| Crystal | Symmetry | Theory | Result | observed |
|---|---|---|---|---|
| AgScGeS<sub>3</sub> | Cmcm | r2SCAN | B/G 1.98; longitudinal sound velocity v<sub>L</sub> 4.35 km s⁻¹; shear-wave speed c<sub>s</sub> 2.39 km s⁻¹; mean acoustic wave velocity 2.67 km s⁻¹; θ<sub>Debye</sub> 287 K; κ<sub>L</sub>,min 0.67 W/m·K | - |
| Li<sub>2</sub>PaF<sub>6</sub> | P-31m | r2SCAN | magnetic moment at the Pa site 0.80 Bohr magnetons | - |
| Sr5IrAg | C2/c | r2SCAN | principal component of the electric field gradient at the silver site 2.82 ×10²¹ V/m²; quadrupole asymmetry parameter for silver 0.88 | - |
| Sc<sub>2</sub>Pt<sub>4</sub>AlSi<sub>3</sub> | P-4m2 | r2SCAN | scandium 3d density of states at the Fermi energy per eV per scandium atom 0.88; platinum 5d density of states at the Fermi energy per eV per platinum atom 0.31; aluminum 3p density of states at the Fermi energy per eV per aluminum atom 0.30; silicon 3p density of states at the Fermi energy per eV per silicon atom 0.36 | - |
| C<sub>5</sub>H<sub>8</sub>N<sub>6</sub>O | P2<sub>1</sub>/c | r2SCAN+rVV10 | cell volume per atom 9.7 Å3/atom | volume = 10.14 Å³/atom (123 K, diffraction) |
| BaIn3Sn | Cmcm | r2SCAN | C<sub>abs</sub>/V of a small sphere in water (400–700 nm) 12 μm²/μm³; C<sub>abs</sub>/V of a small sphere in water (700–1350 nm) 4.6 μm²/μm³ | - |
| Zr4Nb2C3Bi3 | C2/c | r2SCAN | formation energy from the elements -0.61 eV/atom | - |
| LaIn2Sb2 | Cmcm | r2SCAN+rVV10 | mean La Bader volume 23.6 Å^3; mean In Bader volume 26.9 Å^3; mean Sb Bader volume 33.9 Å^3 | - |